Computed values

SrRuP (P4/nmm), -2.4% biaxial strain in the (001) plane, other dimensions held / r2SCAN meta-GGA / computed E_gap 0.00 eV
ordered CdS0.25Se0.5Te0.25 (P4mm) / HSE06 hybrid DFT / computed E_gap 0.00 eV
BaCa2LaIr (P4/mmm) / MS-B86bl / computed E_gap 0.00 eV
Al4 N3 P1 (Cm), [010], [100] shear strain component = +2.25% / AM05 / computed E_gap 0.30 eV
CB4Cl6O (R3m), at 1.5 GPa / vdW-DF2 / computed E_gap 3.99 eV
Co1 Hf1 Ni1 Ti1 (Amm2), fixed HfZrCoNi cell / r2SCAN+rVV10 / computed E_gap 0.00 eV
Se3 Ti2 (R-3c), (0001) biaxial strain, ε = +1% / HSE06 hybrid DFT (remark: doubtful) / computed E_gap 0.95 eV
Au1 In4 Pt1 Sc6 (I4/mmm) / HSE06 hybrid DFT / computed E_gap 0.00 eV
Al4 P3 Sc1 Se3 (Pmm2) / DFT (PBEsol) / computed E_gap 0.45 eV
ordered Ga0.75Al0.25Sb (Amm2), uniaxially strained by -1.2% along [001] / mBJ / computed E_gap 0.86 eV
F1 Mg1 O4 Ru1 (C2/m) / DFT (PBEsol) / computed E_gap 0.00 eV
Ta2SiGe (P2/m) / HSE06 hybrid DFT / computed E_gap 0.00 eV
Ag1 In1 Ni1 (F-43m) / HSE06 hybrid DFT / computed E_gap 0.00 eV
TaV2C3 (P4/nmm) / DFT (PBEsol) / computed E_gap 0.00 eV
As1 Bi1 Ca2 Mg1 (Cmc2_1) / HSE06 hybrid DFT / computed E_gap 1.13 eV
BaZrAs2O8 (C2/m) / GW (G0W0@HSE06) / computed E_gap 7.24 eV
Au5 La1 (P4/mmm) / r2SCAN meta-GGA / computed E_gap 0.00 eV
Rb2AgIrCl6 (P-3m1) / M06-HF (remark: doubtful: the step to a band edge, which was taken from another method's bands, may not hold here) / computed E_gap 9.40 eV
S1 Se5 Sn3 (P3m1) / HSE06+D3(BJ) / computed E_gap 1.29 eV; vs lab value: S1 Se5 Sn3 (alloy, P-3m1): optical gap = 1.41 eV (300 K, piezoreflectance)
Be3 Se1 Te3 Zn1 (Pm) / HISS+SOC / computed E_gap 2.32 eV
Ga1 Ru2 Sc1 (Fm-3m), fixed ScCu2Ga cell / HSE06 hybrid DFT / computed E_gap 0.00 eV
Co1 Cu2 Ni3 (P3m1) / DFT-LDA / computed E_gap 0.00 eV
Au1 Cu1 K2 Te2 (C2/m) / HSE06 hybrid DFT / computed E_gap 2.10 eV
AlB2-type magnesium diboride, [1-100], [11-20] shear strain component = +3% / SCAN+rVV10 / computed E_gap 0.00 eV; vs lab value: unstrained MgB2 (P6/mmm): band gap = 0 eV (a metal, no gap)